Mean speed of sound: calculated and measured

### AgCrSe2 (R3m)
| source | value | notes |
|---|---|---|
| r2SCAN | 2.27 km/s | calculated |
| lab | 2.003 km/s | 295 K, Debye average of pulse-echo speeds of sound |

### M-YTaO4 (C2/c)
| source | value | notes |
|---|---|---|
| r2SCAN | 3.57 km/s | calculated |
| lab | 2.948 km/s | polycrystal, ultrasonic pulse echo |

### CuInTe2 (I-42d)
| source | value | notes |
|---|---|---|
| r2SCAN+rVV10 | 2.1 km/s | calculated |
| lab | 2.072 km/s | polycrystal, 295 K, Debye average of ultrasonic pulse-echo speeds |

### rutile SnO2 (P42/mnm)
| source | value | notes |
|---|---|---|
| r2SCAN | 4.22 km/s | calculated |
| lab | 4.184 km/s | polycrystal, ultrasonic |